DFT results

When Pt2HfSe3Te3 [P3m1] is calculated with r2SCAN+D3(BJ), the bulk modulus is 40 GPa. We ran hybrid DFT (HSE06) on NiTeBr [R3m] (remark: doubtful: a missing or small moment may come from starting with too little spin, or none) and found that its density of states within about 0.2 eV of the Fermi level is 0.652 states/eV per atom and its mean Fermi velocity is 3.907 10⁵ m/s. When MgGaInO4 [R3m] (-0.8% (0001) biaxial strain) is calculated with DFT (LDA), the volume is 11 Å³ per atom. We ran PBEsol+DMFT on Ni9Co2Fe [P4/mmm] (at 4 GPa) and found that its largest lasting moment of a d shell in the paramagnet is 2.494 μB and its largest instantaneous moment of a d shell is 2.727 μB. We ran PET-OMat-S (machine-learned potential) on NiCo6Fe2Lu3 [R-3m] and found that its shear modulus (Hill average) is 44.92 GPa, its Young's modulus (Hill average) is 119.9 GPa, its elastic constant C11 is 182.6 GPa, its elastic constant C12 is 97.07 GPa, its elastic constant C13 is 81.13 GPa and its elastic constant C33 is 207.1 GPa. We ran hybrid DFT (HSE06) on AgNi4La [F-43m] (in the LaPt4Ag lattice) and found that its magnetic moment is 0.3 μB per atom. We ran DFT (r2SCAN) on Sn13C [I-4m2] and found that its volume is 32 Å³ per atom. When ScCdPS [R3m] is calculated with OFR2, the calculated band gap is 2.0 eV. We ran MACE-MPA-0 (machine-learned potential) on MnNi3Y2Ge4 [P-4m2] and found that its lowest optical phonon at the zone centre (negative if imaginary) is 70.58 cm⁻¹. We ran GW (G0W0 from PBEsol) on Al4GaBP6 [Cm] (under uniaxial strain of +3% in the [010] direction) and found that its calculated band gap is 1.7 eV. We ran DFT-PBEsol on Ga3Ti5 [Cmmm] and found that its volume is 15 Å³ per atom. When Ga3Ti5 (P63/mcm) is measured, the volume is 16.55 Å³/atom (diffraction). When Ca3In2O6 [I4/mmm] is calculated with SevenNet-0 (machine-learned potential), the lowest optical phonon at the zone centre (negative if imaginary) is -158.3 cm⁻¹.